Calculated properties

| Formula | Space group | Case | measured | Functional | Remark | Result |
|---|---|---|---|---|---|---|
| AlMo6Ge | Pm-3, #200 | - | - | PBEsol | - | density of electronic states g(E) within roughly 0.4 eV on either side of the Fermi level 0.462 states/eV per atom; G_H 131.4 GPa; Young's modulus (Voigt–Reuss–Hill average) 335.1 GPa; maximum zone-centre phonon frequency ω_max of the modelled cell 351.4 cm-1; Mo3Ge–Mo3Al mixing energy (Pm-3n endmembers as reference) -11.19 meV atom⁻¹; Poisson's ratio (Voigt–Reuss–Hill average) 0.276 |
| Cu2Ti3 | I4/mmm, #139 | - | - | HSE06 | - | bulk modulus B_0 132 GPa |
| SrMgCu2Ge2 | P-3m1 | - | - | PBEsol | - | ρλ figure of merit for basal-plane transport 13.35 10⁻¹⁶ Ω m²; ρ × λ parallel to the c axis 16.85 10⁻¹⁶ Ω m²; Poisson's ratio (Voigt–Reuss–Hill average) 0.235; longitudinal acoustic velocity (polycrystalline average) 4.793 km/s; shear sound speed (polycrystalline) 2.820 km/s; Debye temperature Θ_D from the average sound velocity 351.6 K |
| VGe | P2_13, #198 | in the unit cell of RuGe | - | PBEsol | - | lowest optical phonon frequency at Γ (imaginary shown as negative) 121.7 cm-1 |
| AgGdO | P4/nmm, #129 | - | - | r²SCAN | - | bulk modulus B_0 73 GPa |
| ZrGeO4 | I4_1/amd, #141 | (001) in-plane biaxial strain of +1% | - | PET-MAD-S 1.6 (machine-learned potential) | - | strain energy per atom 2.502 meV atom⁻¹; ⟨σ_∥⟩ (tension positive) 3.334 GPa |
| RhSn2 | Fm-3m | - | - | GW (G0W0 from PBEsol) | - | density of electronic states g(E) within roughly 0.2 eV on either side of the Fermi level 0.418 states/eV per atom; mean magnitude of the group velocity on the Fermi surface 7.433 10⁵ m/s |
| GaYSi2 | P4/mmm, #123 | - | - | MACE-MPA-0 (machine-learned potential) | without LO-TO splitting | highest phonon wavenumber at q = 0 (without LO–TO splitting) 243 cm-1 |
| Sc2NS | P6_3/mmc, #194 | - | - | PET-OMat-S (machine-learned potential) | - | G_H 93.10 GPa; Young's modulus (Voigt–Reuss–Hill average) 226.9 GPa; single-crystal elastic constant C11 247.7 GPa; single-crystal elastic constant C12 74.24 GPa; single-crystal elastic constant C13 76.22 GPa; single-crystal elastic constant C33 261.9 GPa |
| Al2B3P4Sb | R3m, #160 | in the unit cell of Al2B3P4As | - | optB88-vdW | - | calculated band gap 0.39 eV |
| GdSrO4 | Cm, #8 | - | - | PBEsol | - | bulk modulus B_0 77 GPa |
| NiCo2Si3P6 | C2, #5 | (010) in-plane biaxial strain of +2.4% | - | OFR2 | - | density of electronic states g(E) within roughly 0.4 eV on either side of the Fermi level 0.493 states/eV per atom; strain energy per atom 8.372 meV atom⁻¹; ⟨σ_∥⟩ (tension positive) 3.486 GPa |
| SnSi3S8 | P-4 | - | - | PET-OMAD-S (machine-learned potential) | - | shear sound speed (polycrystalline) 2.211 km/s; Debye temperature Θ_D from the average sound velocity 255.7 K |
| CsHTe | P2_1/m, #11 | - | - | LDA | doubtful: it includes the strain energy of another functional's geometry | formation energy from the elements -0.55 eV atom⁻¹ |
| Al2MoVN4 | P3m1 | - | - | r²SCAN | - | lowest optical phonon frequency at Γ (imaginary shown as negative) -39.51 cm-1 |
| SnRu2MnSc2 | P-3m1, #164 | - | - | MACE-MPA-0 (machine-learned potential) | - | lowest optical phonon frequency at Γ (imaginary shown as negative) 130.9 cm-1 |
| 8H-SiC | - | at 6 gigapascals | SiC (3C (zinc blende), F-43m) at ambient pressure: highest zone-centre phonon = 797.5 cm⁻¹ (292 K, FTIR reflectance) | r²SCAN | without LO-TO splitting | highest phonon wavenumber at q = 0 (without LO–TO splitting) 991 cm-1 |
| Ga2VTa | Amm2, #38 | (001) in-plane biaxial strain of -0.8% | - | rev-vdW-DF2 | - | cell volume per atom 15.4 Å³/atom |
| BiNa2Cs | Pmmn, #59 | at 6 gigapascals | - | PBEsol | doubtful: the result may have an error that comes from the set-up or the analysis; without LO-TO splitting | highest phonon wavenumber at q = 0 (without LO–TO splitting) 192 cm-1 |
| NiAs-type ScTe | P63/mmc | -2% uniaxial strain along [1-100] | - | HSE06 | without LO-TO splitting | highest phonon wavenumber at q = 0 (without LO–TO splitting) 224 cm-1 |
| GeSiC | Imm2, #44 | - | - | r²SCAN | - | first-shell C bond distance (max.) 2.044 angstrom |
| Bi2O2ClBr | P4mm | - | - | PBEsol | - | calculated band gap 2.28 eV |
| GeBi2Te4 | R-3m, #166 | under uniaxial strain of +1.5% in the [1-100] direction, other dimensions fixed | - | rVV10 | - | lowest optical phonon frequency at Γ (imaginary shown as negative) -34.19 cm-1 |
| V2CdZnCu2O8 | C2/m, #12 | - | - | r²SCAN | doubtful | average electron effective mass 5.76 mₑ |